{"formula": "InNO3", "sg": "R3m, rhombohedral", "case": "in the AgNO3 lattice", "xc": "LAK", "computed band gap [eV]": 0.66}
{"formula": "SnSiGe2", "sg": "I-42d", "case": "-2% biaxial strain in the (001) plane", "xc": "HSE06@PBE", "computed band gap [eV]": 0.92}
{"formula": "ordered Sn0.75Si0.25O2", "sg": "Cmmm, orthorhombic", "xc": "DFT (PBE)", "remark": "doubtful", "computed band gap [eV]": 0.96}
{"formula": "CoFe4", "sg": "R-3m, rhombohedral", "xc": "BLYP", "computed band gap [eV]": 0.00}
{"formula": "Al3Ga2InN6", "sg": "P3m1, trigonal", "xc": "HSE06@PBE", "computed band gap [eV]": 2.34}
{"formula": "Ti2PbSrO6", "sg": "Pmm2, orthorhombic", "expt.": "Pb0.5Sr0.5TiO3 (alloy): optical gap 3.55 eV (film)", "xc": "hybrid DFT (HSE06)", "computed band gap [eV]": 3.84}
{"formula": "CrSiTe3", "case": "sheet", "xc": "DFT (PBE)", "computed band gap [eV]": 0.38}
{"formula": "perovskite-type RbNbO3", "sg": "Amm2", "case": "-2.4% uniaxial strain along [001]", "xc": "DFT (PBEsol)", "remark": "doubtful", "computed band gap [eV]": 1.96}
{"formula": "α-PtO2", "sg": "P6_3mc, hexagonal", "expt.": "PtO2 (P-3m1): band gap 1.8 eV (nanostructure, quoted from Jin et al.)", "xc": "HSE06@PBE", "computed band gap [eV]": 2.82}
{"formula": "ordered AlP0.5As0.5", "sg": "Cm, monoclinic", "xc": "HSEsol", "computed band gap [eV]": 2.05}
{"formula": "Zn2MgO3", "sg": "Cmc2_1, orthorhombic", "case": "ε_biax = +3% in the (001) plane", "expt.": "Zn2MgO3 (alloy, P63mc): band gap 3.99 eV (film, optical transmission)", "xc": "HSE06@PBE", "computed band gap [eV]": 3.05}
{"formula": "AsGa2Al3N6", "sg": "Cm", "xc": "GW (G₀W₀@PBE)", "remark": "doubtful: the cell's symmetry or starting geometry may have kept it from a lower structure", "computed band gap [eV]": 1.66}
{"formula": "W2ZnCdO8", "sg": "P2, monoclinic", "case": "biaxially strained by +3% in the (010) plane, cell otherwise fixed", "xc": "HSE06@PBE", "computed band gap [eV]": 4.69}
{"formula": "MoW2GeSi5", "sg": "Cm, monoclinic", "case": "biaxially strained by +3% in the (100) plane, cell otherwise fixed", "xc": "r2SCAN+rVV10", "computed band gap [eV]": 0.00}
{"formula": "MoNbSe4", "sg": "P-6m2, hexagonal", "case": "ε_biax = -3.6% in the (0001) plane", "xc": "DFT (LDA)", "computed band gap [eV]": 0.00}
{"formula": "SnSi2O6", "sg": "C222, orthorhombic", "xc": "DFT (PBEsol)", "computed band gap [eV]": 3.44}
{"formula": "SnPbS3", "sg": "R3m, rhombohedral", "case": "biaxially strained by +2.4% in the (0001) plane, cell otherwise fixed", "expt.": "unstrained SnPbS3 (orthorhombic, Pnma): band gap 1.05 eV", "xc": "DFT (PBE)", "computed band gap [eV]": 0.00}
{"formula": "Sn2VTaS6TeSe", "sg": "P3m1, trigonal", "case": "ε_biax = +1.6% in the (0001) plane", "xc": "DFT (r2SCAN)", "computed band gap [eV]": 0.00}
{"formula": "ordered Sn0.5Si0.5O2", "sg": "I4_1md, tetragonal", "xc": "GW (G₀W₀@PBE)", "computed band gap [eV]": 4.45}
{"formula": "wurtzite CdSe", "sg": "P6_3mc, hexagonal", "expt.": "band gap 1.8 eV (hexagonal)", "xc": "HSE06@PBE", "computed band gap [eV]": 1.43}
{"formula": "ordered Si0.75Ge0.25O2", "sg": "R-3, rhombohedral", "case": "ε_biax = -1.5% in the (0001) plane", "xc": "HSE06@PBE", "computed band gap [eV]": 5.25}
{"formula": "Ga4PAs3", "sg": "Pmm2", "expt.": "Ga4PAs3 (alloy, F-43m): band gap 1.72 eV (film, photoluminescence)", "xc": "AM05", "computed band gap [eV]": 0.68}
{"formula": "GaCsS2-mC16", "case": "+1% [010] uniaxial strain", "xc": "DFT (PBE)", "computed band gap [eV]": 2.99}
{"formula": "cinnabar-phase CdTe", "case": "ε_biax = +3% in the (10-10) plane", "expt.": "unstrained CdTe (cubic, F-43m): band gap 1.45 eV", "xc": "B3LYP", "remark": "doubtful: the step to a band edge, which was taken from another method's bands, may not hold here", "computed band gap [eV]": 0.84}
{"formula": "PbSnO3", "sg": "Amm2, orthorhombic", "case": "ε_biax = -3.6% in the (001) plane", "expt.": "unstrained PbSnO3 (Fd-3m): band gap 2.8 eV (powder, UV-vis diffuse reflectance)", "xc": "GW (G₀W₀@PBE)", "computed band gap [eV]": 3.28}
{"formula": "alpha-CsPbI3", "sg": "Pm-3m", "case": "at 2 GPa", "xc": "DFT (r2SCAN)", "computed band gap [eV]": 1.44}
{"formula": "Pt2Pd2GeSi", "sg": "P-6m2, hexagonal", "xc": "DFT (PBE)", "computed band gap [eV]": 0.00}
{"formula": "ThCr2Si2-type Co2LaP2", "sg": "I4/mmm, tetragonal", "case": "ε_biax = +1% in the (110) plane", "expt.": "unstrained Co2LaP2 (I4/mmm): band gap 0 eV (a metal, no gap)", "xc": "DFT (PBE)", "computed band gap [eV]": 0.00}
{"formula": "ordered WSe0.25S1.75", "sg": "R3m, rhombohedral", "xc": "GFN1-xTB (tight binding)", "computed band gap [eV]": 1.72}
{"formula": "NbTaLuLaO8", "sg": "P2, monoclinic", "case": "ε_biax = -2% in the (010) plane", "xc": "DFT (r2SCAN)", "computed band gap [eV]": 3.96}
{"formula": "ordered Sn0.75Si0.25", "sg": "P3m1, trigonal", "xc": "rev-vdW-DF2", "computed band gap [eV]": 0.00}
{"formula": "PbGeP2", "sg": "P3m1, trigonal", "xc": "DFT (r2SCAN)", "computed band gap [eV]": 0.39}